Computed values

Calculations on Hg2CoMoO6 (P1) with r2SCAN+U yield a volume per atom of 17.5 Å^3/atom.
Calculations on BiMg3Sm (P4/nmm, #129) with r2SCAN meta-GGA yield a volume per atom of 25.6 Å^3/atom.
With r2SCAN meta-GGA, we obtain for BiCuSe2 (Pnma) a volume per atom of 25.1 Å^3/atom.
With r2SCAN meta-GGA, we obtain for Cr2InTe4 (Fd-3m, #227) a volume per atom of 29.4 Å^3/atom.
With r2SCAN+rVV10, we obtain for GaCd2AsS2 (Pmn2_1, #31) a volume per atom of 24.1 Å^3/atom.
Calculations on SnRb4O4 (P2_12_12_1, #19) with r2SCAN meta-GGA yield a volume per atom of 22.9 Å^3/atom. In experiments on SnRb4O4 (P-1), the volume is 22.45 Å³/atom (293 K, diffraction).
Calculations on WO3 (Pm-3m) with r2SCAN+U yield a volume per atom of 13.7 Å^3/atom. Experiment gives WO3 (P21/c) a volume of 13.22 Å³/atom (diffraction).
Calculations on Be2ZrHf3Ge2Te2 (P-6m2, #187) with r2SCAN+rVV10 yield a volume per atom of 18.2 Å^3/atom.
Calculations on Ni3BaO6 (C2/m, #12) with r2SCAN meta-GGA yield a volume per atom of 13.0 Å^3/atom.
Calculations on InBa4O (Cmcm, #63) with optB86b-vdW yield a volume per atom of 36.0 Å^3/atom.
Calculations on AuPtSr2 (Fm-3m, #225) with r2SCAN+rVV10 yield a volume per atom of 25.4 Å^3/atom.
Calculations on zircon-type LuVO4 (I41/amd) with r2SCAN+U yield a volume per atom of 12.8 Å^3/atom. Experiment gives LuVO4 (I41/amd) a volume of 12.80 Å³/atom (298 K, diffraction).
Calculations on ZnCo (Pmma, #51) with r2SCAN meta-GGA yield a volume per atom of 12.0 Å^3/atom.
With HSE06 hybrid DFT, we obtain for MgCd2ZnSb4 (P21) a volume per atom of 27.9 Å^3/atom.
With r2SCAN meta-GGA, we obtain for Ga3GeSbAs2 (Imm2, #44) a volume per atom of 24.4 Å^3/atom.
With r2SCAN meta-GGA, we obtain for SiB4As3 (P-43m, #215) a volume per atom of 13.5 Å^3/atom.
Calculations on MgCdTe2 (I-42d) with r2SCAN+rVV10 yield a volume per atom of 34.0 Å^3/atom.
Calculations on CsLiSiTe3 (C2221) with r2SCAN+rVV10 yield a volume per atom of 35.3 Å^3/atom.
With r2SCAN+rVV10, we obtain for Pt2Te3 (R-3m, #166) a volume per atom of 24.0 Å^3/atom. Measurements on it find a volume of 23.54 Å³/atom (diffraction).
With r2SCANh, we obtain for chalcopyrite AgGaS2 (I-42d) a volume per atom of 21.5 Å^3/atom. In experiments on it, the volume is 21.15 Å³/atom (diffraction).
Calculations on MoTaSm5O12 (C2, #5) with r2SCAN meta-GGA yield a volume per atom of 14.2 Å^3/atom.
With r2SCAN meta-GGA, we obtain for IrReSi2 (P2_1, #4) a volume per atom of 13.7 Å^3/atom.
With r2SCAN meta-GGA, we obtain for Ni6ReMg2H9 (P-31m, #162) a volume per atom of 7.2 Å^3/atom.
With r2SCAN meta-GGA, we obtain for BeB4S7 (C2, #5) a volume per atom of 14.1 Å^3/atom.